DFT results

BaCuAlSi2 [I-4m2], Zn substituting for Si, 1 in 10 | OFR2 | density of states within about 0.4 eV of the Fermi energy: 0.235 states/eV per atom
ZrSn3S4Se4 [C2/m], Br substituting for S (next to 2 Sn and 1 Zr), 1 in 8 | PBEsol | energy of substitution: -0.7 eV
Ir4Co2Ru3 [Immm] | PET-OMat-S (machine-learned potential) | E_form: 0.0 eV/atom
tetragonal BaIrRhB2 [I-4m2, tetragonal], point defect Ba_i^{0}, 25-atom cell, chemical potentials of the pure elements | LDA (remark: doubtful: it includes the strain energy of another functional's geometry) | ΔEf: 2.9 eV
tetragonal Pd3Al [P4/mbm, tetragonal], point defect Ga_Al, 1/8 substitution | BEEF-vdW | density of states within about 0.4 eV of the Fermi energy: 0.575 states/eV per atom
rhombohedral La8GeTe4S3 [R-3m, rhombohedral] | PBEsol | density of states within about 0.4 eV of the Fermi energy: 0.479 states/eV per atom
breyite (calcium metasilicate) [P-1, triclinic] | HSE06 | calculated widest band gap in the vicinity of the Fermi level: 6.622 eV | calculated gap between the highest occupied and lowest unoccupied levels: 6.622 eV
monoclinic BaIn4Sb2(010) [C2/m, monoclinic], t_film = 5.1 Å | r2SCAN | density of states within about 0.2 eV of the Fermi energy: 0.441 states/eV per atom
monoclinic Mo4Se5Te3 [Pm, monoclinic], point defect V_Te^{0} (site 2 of 3), 24-atom cell, chemical potentials of the pure elements | HSE06 (remark: doubtful: it includes the strain energy of another functional's geometry) | ΔEf: 2.6 eV
triclinic IrAu5 [P-1, triclinic] | LDA (remark: doubtful) | largest single-site spin moment (m_max): 0.000 μ_B
β-PtO2 [Pnnm], Ge substituting for Pt, 1 in 8 | evGW0@r²SCAN (remark: doubtful: the step to a band edge, which was taken from another method's bands, may not hold here) | calculated widest band gap in the vicinity of the Fermi level: 1.760 eV | calculated gap between the highest occupied and lowest unoccupied levels: 1.760 eV; vs measured: PtO2 (P-3m1): band gap = 1.8 eV (nanostructure, quoted from Jin et al.)
rhombohedral SnB2TiO6 [R-3, rhombohedral], vanadium-for-Ti substitution, 1/4 substitution | r2SCAN (remark: doubtful: the run may have ended in a false, metastable or unconverged electronic or spin state) | energy of substitution: 2.6 eV
monoclinic In3Ga3P2As4 [Pm, monoclinic] | r²SCAN+D4 | V/N: 24 Å3/atom
NaCl-type neptunium monotelluride(110), t_film = 10.8 Å | r2SCAN (remark: doubtful) | density of states within about 0.2 eV of the Fermi energy: 0.783 states/eV per atom
Y2ScAlO6 [R-3], (11-20) surface, 5.5 Å film | PBEsol | surface energy σ: 1.1 J/m^2
monoclinic KMgAuSe2 [P2/c, monoclinic], point defect Mg_i^{0}, 30-atom cell, chemical potentials of the pure elements | PET-OMat-S (machine-learned potential) | ΔEf: 0.4 eV